Calculated properties

crystal, symmetry, system, method, remark, magnetization M [μB/atom], observed
CeTe3, -, "sheet, -1% biaxial strain in its plane", PBE, doubtful, 0.2, -
LaMnAsBi, #139, -, r2SCAN, -, 0.0, -
Ni₃Al₂, #123, under biaxial strain of +0.75% in the (001) plane, PBEsol, -, 0.0, -
Co₃Pd, #164, under uniaxial strain of +1.5% in the [0001] direction, PBEsol, doubtful, 1.3, -
VSSe, #187, -, LDA, -, 0.2, -
BiVS4, P-6m2, -1.2% uniaxial strain along [1-100], LDA, -, 0.1, -
Ce3Sn, Pm-3m, on the lattice of La3Sn, r2SCAN, -, 1.4, -
VPtS4, P-3m1, on the lattice of SnPtS4, rev-vdW-DF2, -, 0.2, -
MnSnNP, #156, under uniaxial strain of -1% in the [11̄00] direction, PBEsol, -, 0.5, -
Bi₂FeAlO₆, #148, under biaxial strain of +2% in the (0001) plane, PBE, -, 0.5, -
ScFe₃O₆, #146, -, vdW-DF-cx, -, 0.5, -
Hf₃Co₃Ge₂Si, #189, -, PBE, doubtful, 0.1, -
VHfS4, P2/m, -, PBE, -, 0.2, -
Co2NiCu, R3m, +0.8% biaxial strain in the (10-10) plane, r2SCAN, -, 1.0, -
Ba2CuSe3, P-6, -, PBEsol, -, 0.1, -
Y₂Mn₂O₃S₃, #115, -, PBE, -, 0.7, -
Ni₆CuAl, #123, -, r2SCAN, -, 0.3, -
CdMnTe₂, #164, -, WC, -, 1.2, -
CsCrS2O8, P321, -, r2SCAN, -, 0.0, "CsCrS2O8 (P-3): saturation moment per atom = 0.25 μB (powder, 1.8 K, magnetisation against field)"
CoNiIn, #156, "biaxially strained by +3% in the (0001) plane, cell otherwise fixed", PBE, -, 0.4, -
RuCrO₄, #7, -, r2SCAN, -, 0.0, -
RuCoNi₃Al₅, #38, -, LDA, -, 0.0, -
HfVCSi, R3m, at 20 GPa, LAK, -, 0.2, -
Fe2PtNi, Pmm2, -1% biaxial strain in the (010) plane, r2SCAN, -, 1.7, -
Mn₂AuZn, #123, under uniaxial strain of -0.75% in the [001] direction, PBE, -, 0.0, -
In₂CrF₄, #139, -, LDA+U, -, 0.5, -
ScMnCo, #74, [010]–[001] shear strain: +2.25%, r2SCAN, not the ground state, 0.8, -
MnFeSe₂, #115, -, rev-vdW-DF2, -, 0.7, -
PbV₂SnO₇, #46, -, r2SCAN, -, 0.0, -
CuMn2SbSe4, Cm, -, PBEsol, -, 0.0, -
Ba2WCrO6, I4/mmm, -, PBE+U, -, 0.0, -
nickel(II) oxide, #166, under biaxial strain of +3% in the (112̄0) plane, PBEsol, -, 0.0, -